1. Cr3Ga (Pm-3n): GGA-PBE volume 12 Å3/atom; vs experimental value: volume 12.58 Å³/atom (diffraction)
2. PBrCl4 (No. 160): r2SCAN+D4 volume 31 Å3/atom
3. HfAuAl (No. 160): r²SCAN volume 19 Å3/atom
4. Tl2PdBr4 (No. 123): r2SCAN+rVV10 volume 33 Å3/atom
5. NiMnS2 (No. 164): r²SCAN volume 16 Å3/atom
6. Rb5K3O4 (Pm): r²SCAN volume 22 Å3/atom
7. strontium copper tungstate (Sr2CuWO6) (No. 87): r2SCAN+U volume 12 Å3/atom; vs experimental value: volume 12.32 Å³/atom (diffraction)
8. MgAu(CN)3 (No. 12): r²SCAN volume 16 Å3/atom
9. IrPt2B2 (P63/mmc): DFT-LDA volume 12 Å3/atom
10. Li2TcCl6 (C2): r²SCAN volume 22 Å3/atom
11. Cd3In (Pm-3m): r²SCAN volume 23 Å3/atom
12. CsLaCd2S4 (No. 166): r2SCAN+rVV10 volume 29 Å3/atom
13. K2CoH7 (Pmmn), no spin: r²SCAN volume 13 Å3/atom
14. NaZn4As3 (No. 166): r²SCAN volume 20 Å3/atom; vs experimental value: volume 20.61 Å³/atom (200 K, diffraction)
15. CsPbLuF6 (No. 7): GGA-PBE volume 21 Å3/atom
16. CaZrGeO5 (No. 15): GGA-PBE volume 14 Å3/atom
17. Nb3ReFe3 (No. 191): r²SCAN volume 15 Å3/atom
18. K2FeGaO4 (No. 1): r2SCAN+rVV10 volume 15 Å3/atom
19. Cd2Ti4N3 (No. 164): r²SCAN volume 13 Å3/atom
20. CuMn2GaTe4 (No. 121): r2SCAN+rVV10 volume 29 Å3/atom
21. silver(I) iodate (AgIO3) (No. 33): GGA-PBEsol volume 15 Å3/atom; vs experimental value: AgIO3 (Pca21): volume 15.94 Å³/atom (diffraction)
22. CaAg4SnTe4 (P4mm): HSEsol volume 26 Å3/atom
23. KBaBi4 (No. 216): r²SCAN volume 36 Å3/atom
24. Hf3Co2RhSn3 (P-62m): r²SCAN volume 18 Å3/atom
25. AlRe2O6 (P21/c): r²SCAN volume 10 Å3/atom
26. Li2Mn2GaTe5 (No. 5): r²SCAN volume 31 Å3/atom
27. La2CoFeO6 (No. 12): r2SCAN+U volume 12 Å3/atom
28. Cs2CrO3 (Cmcm): r²SCAN volume 22 Å3/atom
29. Ba2TiReO6 (No. 63): r2SCAN+U volume 13 Å3/atom
30. KNaPdTe2 (No. 44): r²SCAN volume 30 Å3/atom
31. scandium oxide chloride (ScOCl) (No. 59): r2SCAN+rVV10 volume 18 Å3/atom
32. WMoCl6 (No. 146): r2SCAN+U+rVV10 volume 24 Å3/atom